Simulation summary

MnFeSnSe3 [P4/nmm] / r2SCAN+rVV10 / largest atomic magnetic moment 3.94 μB / volume magnetization μ0M 0.00 T / energy gain of the FM state over the most stable alternative spin configuration -300 meV per magnetic atom
wolframite-type MgMoO4 [P2/c] / DFT (r2SCAN) / mean atomic volume 10.9 Å³/atom [lab value: MgMoO4 (C2/m): volume 13.23 Å³/atom (293 K, diffraction)]
orthorhombic Mg3MnRu3Sb3O20 [Cmm2] / DFT (r2SCAN) / stabilisation energy of the lowest-energy order found (collinear or non-collinear) with respect to the candidate's own magnetic order 0.0 meV per magnetic atom / non-collinear energy gain ΔE at fixed cell and atomic positions 0.0 meV per magnetic atom / noncollinear stabilization energy relative to the most stable collinear configuration 0.0 meV per magnetic atom / energy gain of noncoplanar order over the lowest coplanar or collinear state 0.0 meV per magnetic atom / magnetisation μ₀M with spins free to rotate 0.07 T / net magnetisation per magnetic atom with non-collinear spins allowed 0.49 μB
Zn4SnO5 [Pca21] / r2SCAN+rVV10 / mean atomic volume 13.3 Å³/atom
hexagonal CaMn3O4 [P6_3mc] / DFT (r2SCAN) / largest atomic magnetic moment 3.91 μB / volume magnetization μ0M 0.00 T / energy gain of the FM state over the most stable alternative spin configuration -152 meV per magnetic atom
cuprite-type Au2O / r2SCAN+rVV10 / heat of formation 0.08 eV/atom
Mn2RuSn [Pmmn] / DFT (r2SCAN) / largest atomic magnetic moment 3.75 μB / volume magnetization μ0M 0.00 T / magnitude of the spin polarisation P at the Fermi energy 0.00 % / energy gain of the FM state over the most stable alternative spin configuration -57 meV per magnetic atom
orthorhombic Ba2CuCoN2 [Cmcm] / DFT (r2SCAN) / total magnetic moment per atom 0.00 μ_B/atom
Sr2CoPd2Si [C2/m], (001) surface / DFT (r2SCAN) / work function φ 2.04 eV
monoclinic Sr2RuO5 [C2] / DFT (r2SCAN) / total magnetic moment per atom 0.00 μ_B/atom
monoclinic LuMoO4F (10-2) surface [P2_1/c] / DFT (r2SCAN) / ionization energy 8.08 eV
Zn3O [Pm], no spin / DFT (r2SCAN) / heat of formation -0.79 eV/atom
cubic Hf25Zr6FeC32 [Pm-3m], double counting: fixed, bands: r2scan, kelvin: 600 / r2SCAN+DMFT at 600 K with a fixed double counting, paramagnetic / calculated paramagnetic-phase band gap from dynamical mean-field theory 0.0 eV / largest long-time local moment (z component, paramagnetic DMFT) 1.18 μB / maximum DMFT instantaneous local moment √⟨m_z²⟩ 1.94 μB
orthorhombic Zr4PtGa3 (211) surface [Amm2] / DFT (r2SCAN) / surface energy σ 1.62 J/m²
orthorhombic Mn4Al9 [Fmm2] / DFT (r2SCAN) / D_calc 4.04 g cm⁻³ / E_coh 3.64 eV/atom / density of states at the Fermi energy 0.445 per eV per atom
monoclinic BaSrTiF6 [P2_1] / r2SCAN+U / heat of formation -3.90 eV/atom
monoclinic Ag2SeO3 (130) surface [P2_1/c] / r2SCAN+rVV10 / surface energy σ 0.59 J/m²
orthorhombic BaV3Rh5 [Cmcm] / DFT (r2SCAN) / largest atomic magnetic moment 0.09 μB / volume magnetization μ0M 0.00 T / magnitude of the spin polarisation P at the Fermi energy 0.00 % / energy gain of the FM state over the most stable alternative spin configuration -41 meV per magnetic atom
monoclinic TiTa2O7 [P2_1/c], non-spin-polarized / r2SCAN+rVV10 / D_calc 7.63 g cm⁻³ / E_coh 7.35 eV/atom
YReNSeF2 [P-1] / r2SCAN+rVV10 / D_calc 6.84 g cm⁻³ / energy relative to competing phases 94 meV/atom
FeAlSb [P3m1] / r2SCAN+rVV10 / largest atomic magnetic moment 2.33 μB / volume magnetization μ0M 0.00 T / magnitude of the spin polarisation P at the Fermi energy 0.00 % / energy gain of the FM state over the most stable alternative spin configuration -81 meV per magnetic atom
orthorhombic AlSbO3 [Pcca] / r2SCAN+rVV10 / mean atomic volume 12.6 Å³/atom
tetragonal FeGa2Sn [P4_2/mnm] / DFT (r2SCAN) / total magnetic moment per atom 0.25 μ_B/atom
monoclinic Fe3Se4 [C2/m] / DFT (r2SCAN) / D_calc 5.58 g cm⁻³ / E_coh 3.77 eV/atom / density of states at the Fermi energy 0.46 per eV per atom [lab value: density 6.52 g/cm³ (monoclinic, pseudo NiAs type, powder, 293 K, X-ray density from cell, neutron diffraction)]